Calculated properties

compound  symmetry  experiment  theory  mean atomic volume [Å³ per atom]
wolframite-type iron(II) tungstate  -  volume = 11.26 Å³/atom (diffraction)  r²SCAN+U  11.3
lead dichloride (PbCl$_{2}$)  #225  PbCl2 (Pnma): volume = 25.91 Å³/atom (diffraction)  r²SCAN+rVV10  28.1